First-principles data

Task: estimate the PBEsol result for CsO$_{4}$Br (F$\bar{4}$3m) (using the CsO$_{4}$Cl cell parameters) (remark: doubtful: two programs disagree under PBEsol; without LO-TO splitting).
Answer: highest phonon wavenumber at q = 0 (without LO–TO splitting) 856 cm^-1

Task: estimate the rVV10 result for ZrTiTe4 (P2/m) (+2.4% biaxial strain in the (100) plane) (remark: without LO-TO splitting).
Answer: highest phonon wavenumber at q = 0 (without LO–TO splitting) 218 cm^-1

Task: estimate the PET-OMat-S (machine-learned potential) result for Eu$_{4}$CdSTe$_{4}$ (R3m) (remark: without LO-TO splitting).
Answer: highest phonon wavenumber at q = 0 (without LO–TO splitting) 187 cm^-1

Q: What does vdW-DF3-opt1 give for CsBeAs (P$\bar{6}$m2) (remark: without LO-TO splitting)?
A: The highest phonon wavenumber at q = 0 (without LO–TO splitting) is 522 cm^-1.

Q: What does HSE06 give for CoSb2-type IrN$_{2}$ (under biaxial strain of +2.4% in the (010) plane, other dimensions fixed) (remark: without LO-TO splitting)?
A: The highest phonon wavenumber at q = 0 (without LO–TO splitting) is 900 cm^-1.

Task: estimate the PET-OMat-S (machine-learned potential) result for CaPd3ZnAl (P2/m) (on the lattice of CaNi3ZnAl) (remark: without LO-TO splitting).
Answer: highest phonon wavenumber at q = 0 (without LO–TO splitting) 416 cm^-1

Q: What does r2SCAN give for Pt$_{2}$AuAl (P4/mmm) (remark: without LO-TO splitting)?
A: The highest phonon wavenumber at q = 0 (without LO–TO splitting) is 198 cm^-1.

Task: estimate the r2SCAN result for LuAgSSe (R$\bar{3}$m) (under biaxial strain of +3% in the (11$\bar{2}$0) plane) (remark: without LO-TO splitting).
Answer: highest phonon wavenumber at q = 0 (without LO–TO splitting) 306 cm^-1

Task: estimate the HSE06 result for K$_{2}$ZnPbO$_{4}$ (P2/m) (remark: without LO-TO splitting).
Answer: highest phonon wavenumber at q = 0 (without LO–TO splitting) 533 cm^-1

Task: estimate the r2SCAN result for ScInBiO$_{2}$ (I4mm) (under biaxial strain of +1.2% in the (001) plane) (remark: without LO-TO splitting).
Answer: highest phonon wavenumber at q = 0 (without LO–TO splitting) 540 cm^-1

Q: What does PBEsol give for Sc$_{3}$Te$_{2}$Se (P$\bar{3}$m1) (-1.5% uniaxial deformation along [0001]) (remark: without LO-TO splitting)?
A: The highest phonon wavenumber at q = 0 (without LO–TO splitting) is 247 cm^-1.

Task: estimate the r2SCAN result for CoWF$_{6}$ (R$\bar{3}$) (remark: without LO-TO splitting).
Answer: highest phonon wavenumber at q = 0 (without LO–TO splitting) 606 cm^-1

Q: What does r2SCAN give for Ga$_{2}$Y$_{3}$N$_{5}$ (R3m) (remark: without LO-TO splitting)?
A: The highest phonon wavenumber at q = 0 (without LO–TO splitting) is 703 cm^-1.

Q: What does PBEsol give for Ti$_{2}$NbMoN$_{2}$ (Imm2) (remark: without LO-TO splitting)?
A: The highest phonon wavenumber at q = 0 (without LO–TO splitting) is 675 cm^-1.

Task: estimate the SevenNet-0 (machine-learned potential) result for AgCu2Sn4 (R-3m) (remark: without LO-TO splitting).
Answer: highest phonon wavenumber at q = 0 (without LO–TO splitting) 165 cm^-1

Q: What does PET-OMat-S (machine-learned potential) give for AlSc$_{2}$In$_{3}$N$_{6}$ (P3m1) (remark: without LO-TO splitting)?
A: The highest phonon wavenumber at q = 0 (without LO–TO splitting) is 622 cm^-1.

Q: What does r2SCAN give for CsAgC$_{2}$ (P4$_{2}$/mmc) (remark: without LO-TO splitting)?
A: The highest phonon wavenumber at q = 0 (without LO–TO splitting) is 2017 cm^-1.
Measurements on CsAgC2 (P42/mmc) find a highest zone-centre phonon of 1965 cm⁻¹ (powder, Raman).

Task: estimate the r2SCAN result for MgCu2HfTe4 (I-42m) (-1% biaxial strain in the (001) plane) (remark: without LO-TO splitting).
Answer: highest phonon wavenumber at q = 0 (without LO–TO splitting) 250 cm^-1

Q: What does r2SCAN give for FrK$_{4}$Br$_{5}$ (Immm) (+2.4% uniaxial deformation along [010]) (remark: without LO-TO splitting)?
A: The highest phonon wavenumber at q = 0 (without LO–TO splitting) is 142 cm^-1.

Q: What does PET-OMAD-S (machine-learned potential) give for Al2GaB2P5 (Cm) (+3% uniaxial strain along [010]) (remark: without LO-TO splitting)?
A: The highest phonon wavenumber at q = 0 (without LO–TO splitting) is 685 cm^-1.

Task: estimate the PET-OMat-S (machine-learned potential) result for MnPtBr$_{6}$ (R$\bar{3}$) (remark: not the ground state; without LO-TO splitting).
Answer: highest phonon wavenumber at q = 0 (without LO–TO splitting) 198 cm^-1

Task: estimate the PET-OMat-S (machine-learned potential) result for GaAlAsBi (R3m) (remark: without LO-TO splitting).
Answer: highest phonon wavenumber at q = 0 (without LO–TO splitting) 336 cm^-1

Q: What does PBEsol give for ordered Ge$_{0.5}$Si$_{0.5}$O$_{2}$ (Cmmm) (remark: without LO-TO splitting)?
A: The highest phonon wavenumber at q = 0 (without LO–TO splitting) is 871 cm^-1.

Q: What does SevenNet-0 (machine-learned potential) give for Cr$_{2}$AlB (P6$_{3}$/mmc) (-0.8% uniaxial deformation along [11$\bar{2}$0]) (remark: without LO-TO splitting)?
A: The highest phonon wavenumber at q = 0 (without LO–TO splitting) is 884 cm^-1.

Q: What does HSE06 give for L12 Ni$_{3}$Fe (Pm$\bar{3}$m) (-3% uniaxial deformation along [110]) (remark: without LO-TO splitting)?
A: The highest phonon wavenumber at q = 0 (without LO–TO splitting) is 322 cm^-1.

Q: What does rev-vdW-DF2 give for ScSI (R$\bar{3}$m) (remark: without LO-TO splitting)?
A: The highest phonon wavenumber at q = 0 (without LO–TO splitting) is 311 cm^-1.

Task: estimate the r2SCAN result for HfMoSn2S8 (C2/m) (at 1 GPa) (remark: without LO-TO splitting).
Answer: highest phonon wavenumber at q = 0 (without LO–TO splitting) 343 cm^-1

Q: What does PET-MAD-S 1.6 (machine-learned potential) give for BaGeF$_{6}$ (R$\bar{3}$) (remark: without LO-TO splitting)?
A: The highest phonon wavenumber at q = 0 (without LO–TO splitting) is 617 cm^-1.

Task: estimate the PBEsol result for BaCaAuSb (F-43m) (remark: without LO-TO splitting).
Answer: highest phonon wavenumber at q = 0 (without LO–TO splitting) 132 cm^-1

Task: estimate the SevenNet-0 (machine-learned potential) result for AlPdBaSi2 (I-4m2, tetragonal) (remark: without LO-TO splitting).
Answer: highest phonon wavenumber at q = 0 (without LO–TO splitting) 259 cm^-1

Q: What does HSE06 give for Ta2Os (P-3m1) (remark: without LO-TO splitting)?
A: The highest phonon wavenumber at q = 0 (without LO–TO splitting) is 209 cm^-1.

Q: What does r²SCAN+rVV10 give for SnSb$_{2}$Te$_{4}$ (R$\bar{3}$m) (under biaxial strain of -2.4% in the (0001) plane) (remark: without LO-TO splitting)?
A: The highest phonon wavenumber at q = 0 (without LO–TO splitting) is 177 cm^-1.
Experiment gives unstrained SnSb2Te4 (rhombohedral septuple-layer, R-3m) a highest zone-centre phonon of 162.4 cm⁻¹ (single crystal, 300 K, Raman).